Within hybrid DFT (HSE06), niobium monoarsenide [No. 129] is found to have a calculated energy band gap of 0.00 eV. In experiments on NbAs (I41md), the band gap is 0 eV (metallic, no gap).
full-Heusler AlCo2Cr ((001) plane strained biaxially by +2%, remaining dimensions unchanged) was studied in DFT (PBEsol), where its calculated energy band gap equals 0.00 eV. When unstrained AlCo2Cr (L2_1, Fm-3m) is measured, the band gap is 0 eV (metallic, no gap).
ScK2CsP2O8 [No. 164] was studied in HSEsol, where its calculated energy band gap equals 6.24 eV.
Within DFT (PBEsol), Pb4S7O [P1] is found to have a calculated energy band gap of 0.00 eV.